DFT-r2SCAN predicts that IrY (Pm$\bar{3}$m) (constrained to the LuIr lattice) has an elastic constant C$_{44}$ of 74.93 GPa. DFT-PBE predicts that BNi$_6$V$_6$ (Fd$\bar{3}$m) has a volume per atom of 11.7 Å³/atom. GFN1-xTB (tight binding) gives AlAs$_6$Ga$_5$ (C222) (remark: without LO-TO splitting) a highest phonon wavenumber at q = 0 (without LO–TO splitting) of 321 1/cm. MACE-MPA-0 (machine-learned potential) gives In$_3$Li$_5$O$_4$ (C2/m) a softest optical mode frequency at q = 0 (negative if unstable) of -235.8 1/cm. MACE-MPA-0 (machine-learned potential) gives GeCSi2O8 (C2) a softest optical mode frequency at q = 0 (negative if unstable) of 67.27 1/cm. r2SCAN+rVV10 gives Li$_2$O$_6$WZr (P4/m) a calculated smallest valence-to-conduction band gap at the same k-point of 2.619 eV. r2SCAN+D4 gives Bi$_2$CaMg$_2$ (P$\bar{3}$m1) a volume per atom of 29.8 Å³/atom. In the lab, Bi2CaMg2 (P-3m1) shows a volume of 29.57 Å³/atom (173 K, diffraction). DFT-PBE gives AlN$_2$Sc (P$\bar{4}$m2) a ρ of 3.303 g/cm3, a mean distance to the closest neighbouring atom of 1.981 Å, an a-axis lattice constant of 3.277 Å, a c-axis lattice parameter of 4.678 Å and a mean distance d$_{avg}$ of the 4 nearest atoms from the Sc site of 2.085 Å.